Simulation summary

formula  symmetry  system  functional  remark  result  measured
orthorhombic SiSr$_{2}$  -  -  HSE06@PBE  -  theoretical energy gap 0.86 eV  -
AgAl$_{2}$Cu  Pmm2  -  EAM (force field)  doubtful: it relaxed to a cell whose proportions differ from the given one's by over 8%  arithmetic mean of the Voigt and Reuss shear moduli 33.40 GPa; VRH Young's modulus 91.14 GPa; Poisson's ratio (Voigt–Reuss–Hill average) 0.364; longitudinal sound velocity v$_{l}$ (polycrystalline) 5.132 km s⁻¹; v$_{t}$ (polycrystal) 2.371 km s⁻¹; θ$_{D}$^el 317.3 K  -
Se$_{2}$Si  Ibam  -  PBE+D3(BJ)  -  volume 26.8 Å3/atom  volume 28.25 Å³/atom (diffraction)
InLiSe$_{2}$  P3m1  -  PBEsol  -  formation energy per atom -0.77 eV atom⁻¹  -
ScIn2N3  P3m1  -  r2SCAN  doubtful: it includes the strain energy of another functional's geometry  formation energy per atom -0.67 eV atom⁻¹  -
O$_{2}$Si  Fddd  -0.5% uniaxial deformation along [100]  r2SCAN  -  theoretical energy gap 6.32 eV  unstrained O2Si (amorphous, fused silica): band gap 9.0 eV (298 K)
MgSnO2  P21/m  +2.4% shear strain between [001] and [010]  HSE06@PBE  -  theoretical energy gap 2.57 eV  -
Al$_{2}$O$_{6}$SnZn  P-3m1  -  PBE+D3(BJ)  -  unit cell dimension a 3.114 angstrom; c-axis lattice parameter 13.48 angstrom; theoretical density 4.899 g/cm3; average nearest-neighbour interatomic distance 1.899 angstrom  -
BrFe$_{2}$P  R-3m  -  PET-OMat-S (machine-learned potential)  -  formation energy per atom -0.14 eV atom⁻¹  -
In3GaSb4  P-43m  -  PBEsol  doubtful  calculated Vickers hardness (empirical relation) 2.217 GPa; longitudinal sound velocity v$_{l}$ (polycrystalline) 3.377 km s⁻¹; v$_{t}$ (polycrystal) 1.612 km s⁻¹; θ$_{D}$^el 168.1 K  -
CoCuFe$_{2}$  P2/m  under biaxial strain of +1.2% in the (001) plane  LDA  -  net magnetic moment μ 1.67 μB per atom  -
Ge$_{3}$N$_{8}$Si$_{3}$  Imm2  -4.5% uniaxial deformation along [100]  PBE  -  longitudinal stress in uniaxial tension (+) or compression (−) -24.47 GPa  -